- AgMnSi (P4/nmm): rVV10 magnetic moment 0.67 μB/atom
- TaCo7 (Fm-3m): DFT (PBEsol) magnetic moment 1.06 μB/atom
- FePdNi (#38): DFT (LDA) magnetic moment 1.27 μB/atom
- Fe₃CoPdNi (#99): PBEsol+SOC magnetic moment 1.84 μB/atom
- VPd₅ (#65), -0.8% biaxial strain parallel to (100): DFT (LDA) magnetic moment 0.12 μB/atom
- TiWCo₅RhAl₄ (#47): DFT (PBEsol) magnetic moment 0.21 μB/atom
- V2OH2F2 (C2/c): DFT (LDA) magnetic moment 0.57 μB/atom
- Al₆VCrMn₈ (#139): DFT (PBEsol) (remark: doubtful) magnetic moment 0.64 μB/atom
- GdTiO3 (P63/mmc): DFT (r2SCAN) magnetic moment 1.44 μB/atom; vs experiment: GdTiO3 (Pnma): saturation moment per atom 1.216 μB (single crystal, 5 K, vibrating-sample magnetometry at 9 T)
- MnCdZn2 (I4/mmm): HSE12s magnetic moment 0.00 μB/atom
- Cu2CrBr6 (R3), on the lattice of Cu2CrCl6: hybrid DFT (HSE06) magnetic moment 0.22 μB/atom
- tetragonal bilayer Ruddlesden–Popper La₃Ni₂O₇: optB88-vdW magnetic moment 0.05 μB/atom
- Rh₅Ni (#65), lattice parameters set to Rh₅Pt values: HSEsol magnetic moment 0.70 μB/atom
- Na₄Mn₃ZnF₁₂ (#229): PBE+U magnetic moment 0.25 μB/atom
- VNb₂S₃Se₃ (#156): r²SCAN+SOC magnetic moment 0.13 μB/atom
- MnCo₂Bi₃S₆ (#12): hybrid DFT (HSE06) magnetic moment 0.35 μB/atom
- Pt2Cu2Mn (R-3m): DFT (PBEsol) (remark: not the ground state) magnetic moment 0.72 μB/atom
- Ti₃Ag₃Au (#65), -2.4% biaxial strain parallel to (010): MS-B86bl magnetic moment 0.11 μB/atom
- FeRh₂Al (#123), ↑↑ spin arrangement: GAM magnetic moment 1.09 μB/atom
- V₃S₂Te₄ (#156), ferromagnetic (112̄0) planes stacked antiferromagnetically: v2-sregTM magnetic moment 0.00 μB/atom
- FePt₅ (#123): DFT (r2SCAN) magnetic moment 0.85 μB/atom
- full-Heusler MnCo₂Si: DFT (LDA) magnetic moment 1.22 μB/atom; vs experiment: saturation moment per atom 1.25 μB (L2_1 Heusler)
- TiMoReS₆ (#156), pressurized to 4 GPa: DFT (LDA) magnetic moment 0.00 μB/atom
- RuNi₃Co₂ (#156): DFT (PBEsol) (remark: doubtful: two programs disagree under PBEsol) magnetic moment 0.71 μB/atom